GGA-PBEsol predicts that β-GaS (P6₃/mmc, No. 194) has a bulk elastic modulus of 22 GPa. Experimentally, GaS (P63/mmc) has a bulk modulus of 37 GPa.
r2SCAN0 predicts that ErPt3 (Pm-3m) has a volume of 17 Å3/atom. When it is measured, the volume is 16.63 Å³/atom (diffraction).
LAK predicts that xenotime TbPO₄ has an isotropic modulus of rigidity of 62.7 GPa, an E_iso of 166 GPa, a polycrystalline Poisson's ratio ν of 0.320, a C11 of 280 GPa, a C12 of 33.3 GPa and a C13 of 107 GPa.
revTPSS predicts that spinel Na₂MoO₄ has a calculated E_g of 4.5 eV. In the lab, it shows an optical gap of 4.57 eV (absorption edge from [F(R)hv]^2 plot, UV-Vis diffuse reflectance).
BLYP gives Zn₄Si₂O₇(OH)₂·H₂O (Imm2, No. 44) a formation energy from the elements of -1.8 eV atom⁻¹. As measured, it has a formation enthalpy of -3865 kJ/mol for Zn4Si2H4O10, or -2.003 eV/atom (298.15 K, melt solution calorimetry).
r2SCANh predicts that NbSe₃ (P2₁/m, No. 11) (remark: perhaps far from converged in the k-mesh) has a C33 of 71.9 GPa, a C44 of 32.2 GPa and a C66 of 12.5 GPa.
BLYP gives CeRu2Si2 (I4/mmm) a bulk elastic modulus of 104 GPa.
HSE predicts that NaYbS2 (R-3m) (on the r2SCAN structure) has a calculated E_g of 2.2 eV. Measurements on it find a band gap of 2.7 eV (optical absorption).
G0W0@r2SCAN predicts that Bi₇O₅F₁₁ (C2, No. 5) (single point on the r2SCAN geometry) has a calculated E_g of 6.0 eV. When Bi7O5F11 (C2) is measured, the band gap is 4.05 eV (UV-vis diffuse reflectance).
GGA-PBEsol predicts that sanbornite (BaSi₂O₅) has an a-axis length of 13.460 Å, a b-axis lattice constant of 7.682 Å and a unit cell dimension c of 4.627 Å. In experiments on it, a = 13.53, b = 7.69, c = 4.63 Å (diffraction, on the paper's own axes).
revTPSS gives CsErZnSe₃ (Cmcm, No. 63) (remark: 4f levels left out) a calculated E_g of 2.3 eV. As measured, it has an optical gap of 2.56 eV (for the face normal to the 10.9 Å axis, at an unstated temperature, by optical absorption, on a single crystal).
r2SCAN+D3 predicts that C15 ErPt₂ has a volume of 18 Å3/atom. Experiment gives it a volume of 18.11 Å³/atom (diffraction).
G0W0@r2SCAN predicts that Bi₁₂TiO₂₀ (I23, No. 197) (single point on the r2SCAN geometry) has a calculated E_g of 3.8 eV. As measured, Bi12TiO20 (I23) has a band gap of 3.1 eV (optical absorption edge).
r2SCANh predicts that BaSnS₂ (P2₁/c, No. 14) (lattice parameters and atomic positions from r2SCAN+rVV10) has a calculated E_g of 2.5 eV. Measurements on BaSnS2 (P21/c) find a band gap of 2.4 eV (monoclinic).
LAK predicts that Os₂Si₃ (Pbcn, No. 60) has an a-axis length of 11.223 Å, a b-axis lattice constant of 8.964 Å and a unit cell dimension c of 5.608 Å. In experiments on it, a = 11.094, b = 8.927, c = 5.551 Å (diffraction, on the paper's own axes).
RPBE gives UO2 (Fm-3m) a total magnetic moment per atom of 0.7 μ_B/atom.